HSE03 run on V3NbHf2N6 in P3m1 finished: theoretical E_g = 0.00 eV
SCAN run on Ti2Pt2S3Se5 in Pm (remark: doubtful: the gap is so narrow that the bands may be crossed or inverted) finished: theoretical E_g = 0.04 eV
GGA-PBEsol run on SnSi5Ge6 in C222 finished: theoretical E_g = 0.36 eV
HSEsol run on Pb2TiSnO6 in Fm-3m finished: theoretical E_g = 3.68 eV
AM05 run on post-aragonite calcium carbonate, at 6 GPa finished: theoretical E_g = 4.28 eV
evGW0@r²SCAN run on Ba2HfOS3 in Immm finished: theoretical E_g = 3.21 eV
HSE06+D3(BJ) run on S (elemental sulfur) in Pnnm, #58 finished: theoretical E_g = 3.21 eV; vs lab value: S (Fddd): band gap = 2.65 eV (direct)
TASK run on BiInSe6Zn3 in R3, #146 finished: theoretical E_g = 2.39 eV
r²SCAN-L run on Ag4CdHgS4Se4Sn2 in P1, #1, at 3 GPa finished: theoretical E_g = 0.22 eV
GGA-PBEsol run on Ga4S7Sn in Pc, #7, +2% biaxial strain in the (001) plane, other dimensions held finished: theoretical E_g = 1.95 eV; vs lab value: unstrained Ga4S7Sn (monoclinic, Pc): band gap = 3.1 eV
r²SCAN run on Y3Sc2GaN6 in Pmm2, on the lattice of Y3Sc2InN6 finished: theoretical E_g = 0.84 eV
GGA-PBEsol run on inverse spinel Mg2TiO4 in Imma, +3% biaxial strain in the (001) plane, other dimensions held finished: theoretical E_g = 2.66 eV
TASK run on Cd5HgO6 in C2/m, #12, +1.6% biaxial strain in the (001) plane (remark: doubtful: so small a gap may close between the k-points) finished: theoretical E_g = 0.04 eV
B3LYP run on Zn4O3S in I-42m, +1.6% uniaxial strain along [110], other dimensions held finished: theoretical E_g = 2.60 eV
r²SCAN+D3(BJ) run on wurtzite InP in P63mc, +0.75% shear strain between [0001] and [1-100] finished: theoretical E_g = 1.10 eV; vs lab value: InP (P63mc): band gap = 1.42 eV (nanostructure, 300 K, photoluminescence)
LDA run on Cl6CrCu2 in R3, #146 finished: theoretical E_g = 0.00 eV
PBEsol0 run on AuO6ScSr2 in Fm-3m, #225, at 6 GPa finished: theoretical E_g = 4.11 eV
mBJ run on Al3Ga2InSb6 in R3, #146 finished: theoretical E_g = 0.89 eV
r²SCAN run on BeCd5Te6 in P3m1, +2.4% biaxial strain in the (11-20) plane, other dimensions held finished: theoretical E_g = 1.07 eV
r²SCAN run on LaAlO3 (lanthanum aluminium oxide) in Pm-3m, #221, on the lattice of LaGaO3 finished: theoretical E_g = 3.85 eV; vs lab value: unstrained LaAlO3 (amorphous): band gap = 5.6 eV
WC run on MgO4SnZn2 in Pmm2, #25 finished: theoretical E_g = 1.18 eV
rev-vdW-DF2 run on S3SeSn2 in P-1, #2, -3.6% biaxial strain in the (001) plane, other dimensions held finished: theoretical E_g = 0.24 eV
PBEsol+DMFT run on AlRu5Ti4 in P4/mmm, #123 finished: theoretical E_g = 0.00 eV
HISS run on Co3MoW2 in Pmm2, #25, -2.4% biaxial strain in the (010) plane finished: theoretical E_g = 0.00 eV
GLLB-SC run on Al3As3InP in Pmm2, #25, -0.8% uniaxial strain along [001] finished: theoretical E_g = 2.29 eV
GGA-PBEsol run on Pb2SnNb3O9 in Cmmm, +1.12% shear strain between [100] and [001] finished: theoretical E_g = 0.00 eV
GGA-PBEsol run on AlHf7N2 in Fm-3m, #225, on the lattice of Ti7AlN2 finished: theoretical E_g = 0.00 eV
GGA-PBEsol run on Ni4PdPt3 in P4mm, #99 finished: theoretical E_g = 0.00 eV
HSE run on BaCd3O6Sr2 in C2, #5 finished: theoretical E_g = 2.85 eV
HISS run on Co4IrTa in F-43m, #216, +1.5% biaxial strain in the (001) plane, other dimensions held finished: theoretical E_g = 0.00 eV
GGA-PBEsol run on TiW2Mo4Al in R3m, R3m order with 50% unlike pairs finished: theoretical E_g = 0.00 eV
GW (G0W0 from r²SCAN) run on Y3In3Se2S4 in P1 finished: theoretical E_g = 1.39 eV